[DFT-PBEsol] CaAg2Sn (P4/mmm, no. 123) (remark: doubtful): Fermi-surface average of v_F = 8.483 10⁵ m/s
[DFT (LDA)] TiCu2Ir (Fm-3m, no. 225): V/N = 12.7 A^3/atom
[vdW-DF-cx] ZrIr2Co (C2/m, no. 12): density of states N(E) averaged over approximately E_F ± 0.4 eV = 0.988 states/eV per atom
[MACE-MPA-0 (machine-learned potential)] CrCuTe4 (P2/m, no. 10): V/N = 26.7 A^3/atom
[PET-OMat-S (machine-learned potential)] VPd7 (Fm-3m, no. 225): V/N = 15.0 A^3/atom
[PET-OMAD-S (machine-learned potential)] Zn3HgSSe2Te (Pmm2): formation energy per atom = -0.50 eV atom⁻¹
[DFT-r2SCAN] Zr6Cr3CuIr2 (Cmmm): lowest ω_opt(Γ) (< 0 if imaginary) = 59.44 1/cm
[MACE-MPA-0 (machine-learned potential)] Ti3Au (P4/mmm, no. 123), at the lattice parameters of Ti3Cu: lowest ω_opt(Γ) (< 0 if imaginary) = 112.2 1/cm
[DFT (LDA)] TiMnTe4 (P-3m1, no. 164), at 0.5 GPa: density of states N(E) averaged over approximately E_F ± 0.2 eV = 0.659 states/eV per atom, spin polarization around the Fermi energy = -26.12 %, largest atomic spin magnetic moment = 2.817 μ_B
[BEEF-vdW] Pb2P2Te5 (P-3m1, no. 164) (remark: without LO-TO splitting): highest Γ-point phonon frequency = 233 1/cm
[DFT-HSE06] tungstic oxide (P-421m, no. 113), biaxially strained by -1.5% in the (001) plane: calculated band-gap energy = 2.16 eV; vs measured: unstrained WO3 (phase not stated): band gap = 2.8 eV (indirect, approximate)
[DFT-PBEsol] palladium monogermanide (P213, no. 198): density of states N(E) averaged over approximately E_F ± 0.2 eV = 0.327 states/eV per atom
[DFT-r2SCAN] InGaN2 (P3m1): calculated E_g^dir = 0.660 eV; vs measured: In0.5Ga0.5N (alloy, wurtzite, P63mc): band gap = 1.75 eV (film, 295 K, optical absorption)
[DFT-HSE06] Ta3W2Ni (P4/mmm): incompressibility = 241 GPa
[revTPSS] dimanganese nitride (Pnnm, no. 58): calculated band-gap energy = 0.00 eV
[r²SCAN+SOC] Co3Si (Pm-3m, no. 221): net magnetization = 1.12 μ_B/atom
[PET-OMat-S (machine-learned potential)] ScIr2In (P4/mmm, no. 123): C44 = 86.71 GPa, Poisson's ratio ν_H in the Hill approximation = 0.320, aggregate compressional wave velocity V_P = 4.478 km/s, polycrystalline transverse sound velocity = 2.304 km/s, Debye characteristic temperature from elastic data = 299.6 K
[DFT-PBEsol] InGa5AlAs7 (R3m, no. 160) (remark: doubtful: the gap is so narrow that the bands may be inverted): m_h* (harmonic average over directions) = 0.092 mₑ
[MACE-MPA-0 (machine-learned potential)] Ba4PtP (P2/m, no. 10), biaxially strained by -0.5% in the (010) plane (remark: without LO-TO splitting): highest Γ-point phonon frequency = 185 1/cm
[DFT-r2SCAN] CuAu-ordered GaAlN2 (P-4m2), +2.25% shear strain between [100] and [001]: mean nearest-neighbour distance = 1.900 Å, minimum distance from Ga to its nearest neighbors = 1.942 Å, first-shell Ga bond distance (max.) = 1.961 Å
[optB88-vdW] Nb3Zn2 (I4/mmm): formation energy per atom = 0.05 eV atom⁻¹
[DFT-r2SCAN] SrAg2Ge2 (I4/mmm, no. 139): electron-phonon resistivity at 300 K = 12.8 uOhm cm
[TM] InGaTeS5 (P1, no. 1): formation energy per atom = -0.39 eV atom⁻¹
[rVV10] Ca3PbTe2Br4 (Pm, no. 6): formation energy per atom = -1.76 eV atom⁻¹